DFT results

Be2PI in R3m, rhombohedral by PBE+D3(BJ) -> mean atomic volume 19.6 Å3/atom
CdHgSTe in R3m, rhombohedral by r2SCAN -> mean atomic volume 30.4 Å3/atom
ZnSiAsBi in R3m, rhombohedral by PET-OMAD-S (machine-learned potential) -> mean atomic volume 25.6 Å3/atom
Sr4Ca4SnGe3 in Pm by PET-OMat-S (machine-learned potential) -> mean atomic volume 32.1 Å3/atom
Fe3Pt6Ni2Ag in C2/m by PBE -> mean atomic volume 14.3 Å3/atom
Li2SbNbO6 in R-3, rhombohedral by PBE -> mean atomic volume 10.8 Å3/atom
HfZr7C5N3 in Cm, monoclinic by r2SCAN -> mean atomic volume 12.6 Å3/atom
TaNb5N6 in P-62m by PET-OMAD-S (machine-learned potential) -> mean atomic volume 10.4 Å3/atom
SnSi3Ge4 in P-43m by GFN1-xTB (tight binding) -> mean atomic volume 24.1 Å3/atom
low quartz (SiO2) by PBEsol -> mean atomic volume 12.9 Å3/atom [observed: volume = 12.58 Å³/atom (diffraction)]
VMn7N2 in P4/mmm by MACE-MPA-0 (machine-learned potential) -> mean atomic volume 10.7 Å3/atom
Al in C2/m, monoclinic by MEAM (force field) -> mean atomic volume 16.5 Å3/atom [observed: Al (Fm-3m): volume = 16.41 Å³/atom (diffraction)]